DFT results

- GaYScN3 (No. 15): PET-MAD-S 1.6 (machine-learned potential) (remark: without LO-TO splitting) highest optical phonon frequency at Γ 650 1/cm
- Ti2CO2 (I-4m2): PBE (remark: without LO-TO splitting) highest optical phonon frequency at Γ 727 1/cm
- ordered Mg0.5Zn0.5O (No. 115): PBEsol (remark: without LO-TO splitting) highest optical phonon frequency at Γ 537 1/cm
- ZrHfPb2O6 (No. 225): PBE (remark: without LO-TO splitting) highest optical phonon frequency at Γ 811 1/cm
- TaAu3Se2Te2 (No. 35): PBEsol (remark: without LO-TO splitting) highest optical phonon frequency at Γ 243 1/cm
- Ga2MnO4 (No. 227): SevenNet-l3i5 (machine-learned potential) (remark: not the ground state; without LO-TO splitting) highest optical phonon frequency at Γ 660 1/cm
- Sb2STe2 (No. 160), at 1.5 GPa: PBE+D3(BJ) (remark: without LO-TO splitting) highest optical phonon frequency at Γ 214 1/cm
- LaB6 (No. 221): PET-OMat-S (machine-learned potential) (remark: without LO-TO splitting) highest optical phonon frequency at Γ 1263 1/cm [observed: highest zone-centre phonon = 1242 cm⁻¹ (A1g mode, Raman)]
- PbSi5N8 (No. 166): PET-OMat-S (machine-learned potential) (remark: without LO-TO splitting) highest optical phonon frequency at Γ 853 1/cm
- AgLiO (P4/mmm), at 2.5 GPa: revPBE+D3(BJ) (remark: without LO-TO splitting) highest optical phonon frequency at Γ 594 1/cm
- CdPbPSb (R3m): PET-OMAD-S (machine-learned potential) (remark: without LO-TO splitting) highest optical phonon frequency at Γ 263 1/cm
- Al3Y2BN6 (No. 8): PET-MAD-S 1.6 (machine-learned potential) (remark: without LO-TO splitting) highest optical phonon frequency at Γ 1239 1/cm
- AgPdMg2 (No. 123): r2SCAN (remark: without LO-TO splitting) highest optical phonon frequency at Γ 284 1/cm
- hexagonal WC: BLYP (remark: without LO-TO splitting) highest optical phonon frequency at Γ 569 1/cm
- YCa (No. 221), -2% uniaxial strain along [110]: PBE (remark: without LO-TO splitting) highest optical phonon frequency at Γ 177 1/cm
- GaIn2Sb3 (No. 44): vdW-DF-cx (remark: without LO-TO splitting) highest optical phonon frequency at Γ 209 1/cm
- AlCuSSe (No. 160): LDA (remark: without LO-TO splitting) highest optical phonon frequency at Γ 530 1/cm
- delta-WN (No. 187): LDA (remark: without LO-TO splitting) highest optical phonon frequency at Γ 506 1/cm
- wurtzite CdO: PET-OMat-S (machine-learned potential) (remark: without LO-TO splitting) highest optical phonon frequency at Γ 428 1/cm [observed: CdO (rocksalt, Fm-3m): highest zone-centre phonon = 262 cm⁻¹ (infrared measurements)]
- AlBPSb (R3m), on the lattice of GaBPSb: PBE (remark: without LO-TO splitting) highest optical phonon frequency at Γ 670 1/cm
- CoPtSn4 (P4/mmm): MACE-MPA-0 (machine-learned potential) (remark: without LO-TO splitting) highest optical phonon frequency at Γ 185 1/cm
- HgCd2Se3 (No. 119): Stillinger-Weber (force field) (remark: without LO-TO splitting) highest optical phonon frequency at Γ 252 1/cm
- SnHfZn2O6 (No. 146), at 16 GPa: PBEsol (remark: without LO-TO splitting) highest optical phonon frequency at Γ 785 1/cm
- CoMn2O3 (No. 164): rigid-ion Morse (force field) (remark: doubtful: it relaxed to a cell whose proportions differ from the given one's by over 8%; without LO-TO splitting) highest optical phonon frequency at Γ 630 1/cm
- ordered Al0.5Ga0.5 (No. 123), at 6 GPa: PBE (remark: without LO-TO splitting) highest optical phonon frequency at Γ 274 1/cm
- ZrNCl (R-3m), at 4.5 GPa: PBE+D3(BJ) (remark: without LO-TO splitting) highest optical phonon frequency at Γ 620 1/cm [observed: ZrNCl (R-3m) at ambient pressure: highest zone-centre phonon = 605 cm⁻¹ (Raman scattering)]
- AlGa2PAs2 (No. 119): PBE+D4 (remark: without LO-TO splitting) highest optical phonon frequency at Γ 395 1/cm
- RuO2 (No. 136), +0.5% uniaxial strain along [001]: PET-MAD-S 1.6 (machine-learned potential) (remark: without LO-TO splitting) highest optical phonon frequency at Γ 701 1/cm [observed: unstrained RuO2 (rutile, P42/mnm): highest zone-centre phonon = 715 cm⁻¹ (B2g, highest of Raman-active modes only, Raman scattering)]
- TaNbN2 (Imm2): PBEsol (remark: without LO-TO splitting) highest optical phonon frequency at Γ 599 1/cm
- WVN2 (No. 164): MACE-MPA-0 (machine-learned potential) (remark: without LO-TO splitting) highest optical phonon frequency at Γ 525 1/cm
- K2CuAs (Cmcm), -2.25% biaxial strain in the (001) plane, other dimensions held: PBE (remark: without LO-TO splitting) highest optical phonon frequency at Γ 274 1/cm
- Si2CGe (P3m1), -3.6% uniaxial strain along [0001]: LDA (remark: without LO-TO splitting) highest optical phonon frequency at Γ 772 1/cm